Ca5Cr3O12Cl (P63), at 300 K | r2SCAN+U | phonon thermal conductivity along the a axis 1.1 W/(m K) | κ_L along b 1.1 W/(m K) | lattice thermal conductivity along [001] 2.0 W/(m K)
RbNiBr3 (P63/mmc) | r2SCAN+U+rVV10 | upper limit of the phonon spectrum 226 cm⁻¹ | mean vibrational frequency 106 cm⁻¹ | Debye temperature θ_D from the average phonon frequency 203 K | largest phonon DOS gap 13 cm⁻¹ | vibrational zero-point energy 19.6 meV/atom | specific heat capacity at constant volume c_V (T = 298 K) 0.316 J/g·K
tetragonal Nb2Co2GaBi intermetallic (I-42d, tetragonal) | r²SCAN | specific heat capacity at constant volume c_V (T = 298 K) 0.238 J/g·K
orthorhombic NaIO2F2 (Cmcm, orthorhombic), conduction-band electrons | HSE06 + SOC | Seebeck coefficient S at T = 300 K and doping concentration 1e+18 cm⁻³ -697 μV K⁻¹ | Seebeck coefficient S at T = 300 K and doping concentration 1e+19 cm⁻³ -498 μV K⁻¹ | Seebeck coefficient S at T = 300 K and doping concentration 1e+20 cm⁻³ -300 μV K⁻¹ | Seebeck coefficient S at T = 300 K and doping concentration 1e+21 cm⁻³ -110 μV K⁻¹
monoclinic manganese tantalum selenide MnTa2Se4 (C2/m, monoclinic), at 600 K | r²SCAN | 100 × F_cubic/F_harmonic at classical thermal displacements 22 | percent of heat-carrying phonon scattering due to four-phonon processes 11 | percentage of κ_lat carried by phonon coherences 10
Au3P11 (Cm), at 300 K | r²SCAN | median speed of heat-carrying phonons along the highest-κ direction 1.9 km s⁻¹ | median τ_ph (heat carriers, highest-κ direction) 1.9 ps
WZ GaAs | r²SCAN (remark: without LO-TO splitting) | highest-frequency Γ mode without LO–TO splitting 266 cm⁻¹ [measured: GaAs (P63mc): highest zone-centre phonon 267 cm⁻¹ (nanostructure, Raman scattering at room temperature)]
BaSnF4 (P4/nmm), holes | HSE06 + SOC | (S²σ/τ)_max at T = 300 K 25 ×10¹⁰ W/(m K² s) | (S²σ/τ)_max at T = 600 K 41 ×10¹⁰ W/(m K² s) | (S²σ/τ)_max at T = 900 K 46 ×10¹⁰ W/(m K² s)
hexagonal lithium beryllium antimonide LiBeSb (P63mc, hexagonal) | r²SCAN | upper limit of the phonon spectrum 503 cm⁻¹ | frequency of the uppermost LO branch as q → 0 461 cm⁻¹ | mean vibrational frequency 266 cm⁻¹ | Debye temperature θ_D from the average phonon frequency 510 K | largest phonon DOS gap 56 cm⁻¹ | vibrational zero-point energy 49.4 meV/atom
triclinic Ba2UO10P2 (P-1, triclinic), at 300 K | r²SCAN | upper cut-off frequency enclosing 50% of the integrated spectral thermal conductivity κ(ω) 33 cm⁻¹ | upper cut-off frequency enclosing 90% of the integrated spectral thermal conductivity κ(ω) 110 cm⁻¹
orthorhombic perovskite NaSbO3, at 600 K | r²SCAN | frequency at 50% cumulative lattice thermal conductivity for 100 nm grains 100 cm⁻¹ | frequency at 90% cumulative lattice thermal conductivity for 100 nm grains 362 cm⁻¹
rhombohedral Tb(HCO2)3 (R3m, rhombohedral), valence-band holes | r2SCAN + SOC | (S²σ/τ)_max at T = 300 K 50 ×10¹⁰ W/(m K² s) | (S²σ/τ)_max at T = 600 K 75 ×10¹⁰ W/(m K² s) | (S²σ/τ)_max at T = 900 K 89 ×10¹⁰ W/(m K² s)